Calculated properties

At the DFT (PBEsol) level, ZrNbAl4 [F-43m] (+1% biaxial strain in the (001) plane, other dimensions held) shows a density of states within about 0.2 eV of the Fermi level of 0.394 states/eV per atom, an energy relative to the unstrained cell of 3.357 meV/atom and a mean in-plane stress, positive in tension of 3.178 GPa.
When unstrained KNbO3 (orthorhombic, Amm2) is measured, the thermal conductivity is 4 W/(m K). According to DFT (PBEsol), rhombohedral perovskite KNbO3 (+1% uniaxial deformation along [1-100]) (remark: doubtful: the cells may differ in a second way, such as a distortion that only some of them made, so their differences needn't come from the stated change) has a lowest optical phonon at the zone centre (negative if imaginary) of 173.4 cm⁻¹, a mean lattice thermal conductivity at 300 K of 8.043 W/(m K), a lattice thermal conductivity across the c axis at 300 K of 7.834 W/(m K), a lattice thermal conductivity along the c axis at 300 K of 8.461 W/(m K) and a mean lattice thermal conductivity at 300 K with a single isotope of each element of 8.085 W/(m K).
In the lab, CaF2 (Fm-3m) shows a volume of 13.58 Å³/atom (diffraction). According to r2SCAN meta-GGA, cotunnite-type CaF2 has a volume of 12 Å³ per atom.
At the MACE-MPA-0 (machine-learned potential) level, Co4Al3Ge [No. 123] (under biaxial strain of -2% in the (001) plane) (remark: without LO-TO splitting) shows a highest zone-center phonon frequency of 377 cm⁻¹.
At the HSE06 hybrid DFT level, ordered BeGeP1.5Sb0.5 [No. 5] shows a mean electron effective mass of 0.32 electron masses.
Measurements on LiZnPS4 (I-4) find a volume of 20.96 Å³/atom (diffraction). According to DFT-LDA, LiZnPS4 [No. 82] has a volume of 20 Å³ per atom.
At the r2SCAN+rVV10 level, Fe5NiGa2 [I4/mmm] (-2% biaxial strain in the (100) plane) shows a calculated band gap of 0.0 eV.
According to DFT (PBEsol), Fe [Fm-3m] (remark: doubtful) has a density of states within about 0.4 eV of the Fermi level of 1.621 states/eV per atom.